MgCdZnS₃ in P3m1 / GGA-PBE / volume 23.1 Å³ per atom
Nb2AsP in Imm2, +2% biaxial strain in the (100) plane, other dimensions held / PBE+SOC / density of states within about 0.2 eV of the Fermi level 0.186 states/eV per atom
CuAu-type In₀.₅Ga₀.₅P, -0.75% uniaxial deformation along [110] / PET-OMat-S (machine-learned potential) / lowest optical phonon at the zone centre (negative if imaginary) 76.44 cm⁻¹
BiScO₃ in R3m / GGA-PBEsol / hole mass (harmonic mean over directions) 1.661 m_e
ScPb₂BiO₆ in P4/mmm / RPBE / formation energy -1.38 eV per atom
corundum-type In₂S₃, under biaxial strain of +3% in the (112̄0) plane, other dimensions fixed / HSE06@PBE (remark: doubtful: the step to a band edge, which was taken from another method's bands, may not hold here) / calculated band gap 0.96 eV; vs experimental value: unstrained In2S3 (β, I41/amd): band gap = 2.0 eV
WO2Br2 in Pmma, +1% uniaxial strain along [100] / rev-vdW-DF2 / longest distance from O to its first shell of neighbours 1.913 Å / mean transverse strain -0.195 %
In₂Si₂O₇ in Fd3̄m, pressurized to 6 GPa / GGA-PBEsol / electron effective mass 0.29 electron masses
TaSi3C2Ge2 in Pm / GGA-PBE / density 6.163 g/cm³ / mean distance to the nearest neighbour 2.055 Å / lattice constant a 5.126 Å / lattice constant b 2.994 Å / lattice constant c 7.627 Å / β of the conventional cell 90.52 °
ordered K₀.₇₅Na₀.₂₅CuMoN₂ in I4̄m2, pressurized to 6 GPa / RPBE / density of states within about 0.4 eV of the Fermi level 0.533 states/eV per atom
InAlP2 in P-4m2 / WC / calculated band gap 1.52 eV; vs experimental value: In0.5Al0.5P (zincblende random alloy, F-43m): smallest direct gap = 2.6 eV (film, low-temperature optical absorption)
ordered Ge₀.₇₅Si₀.₂₅ in P6̄m2, -2% uniaxial deformation along [0001] / LDA (remark: without LO-TO splitting) / highest zone-center phonon 479 cm⁻¹
Sc4AlN5 in Immm, +1.5% biaxial strain in the (001) plane / MACE-MPA-0 (machine-learned potential) / energy relative to the unstrained cell 7.092 meV/atom / mean in-plane stress, positive in tension 6.773 GPa
K2PtCl6-type Rb₂TiCl₆ / GW (G0W0 from PBE) / calculated smallest direct gap 4.929 eV
HfSiC₂ in P3m1, +2.25% shear deformation between [11̄00] and [0001] / WC / calculated smallest direct gap 1.121 eV
Au₅HBr₄ in I4/mmm / PET-OMAD-S+D3(BJ) (machine-learned potential) (remark: without LO-TO splitting) / highest zone-center phonon 226 cm⁻¹
beta-Sb2Te3 in C2/m, at 2 GPa / PBE+D3(BJ) / density 7.118 g/cm³ / mean distance to the nearest neighbour 2.894 Å / shortest distance from Sb to another atom 2.885 Å; vs experimental value: Sb2Te3 (trigonal, R-3m) at ambient pressure: density = 6.47 g/cm³
TiSiC₂ in P6₃mc / GGA-PBE / electron effective mass 0.38 electron masses
RhCo₄Ag in P6̄, (101̄0) biaxial strain, ε = +4.5% / GGA-PBE / density of states within about 0.2 eV of the Fermi level 0.988 states/eV per atom / spin polarisation near the Fermi level -70.71 % / largest spin moment on one atom 1.854 μB / energy relative to the unstrained cell 44.57 meV/atom / mean in-plane stress, positive in tension 11.88 GPa
TaSiC₂ in P4̄m2 / r²SCAN / density of states within about 0.2 eV of the Fermi level 0.505 states/eV per atom / mean Fermi velocity 4.195 10⁵ m/s
AlB₃N₄ in Pm / GGA-PBEsol / calculated band gap 2.62 eV
ordered Na₀.₅Li₀.₅BiO₃ in R3 / GGA-PBEsol / calculated smallest direct gap 0.672 eV
Al₂B₂N₃As in Pmm2 / GGA-PBE / density of states within about 0.2 eV of the Fermi level 0.162 states/eV per atom
ordered Ga₀.₅Al₀.₅P₀.₂₅As₀.₇₅ in P4̄m2 / GGA-PBEsol / hole mass (harmonic mean over directions) 0.193 m_e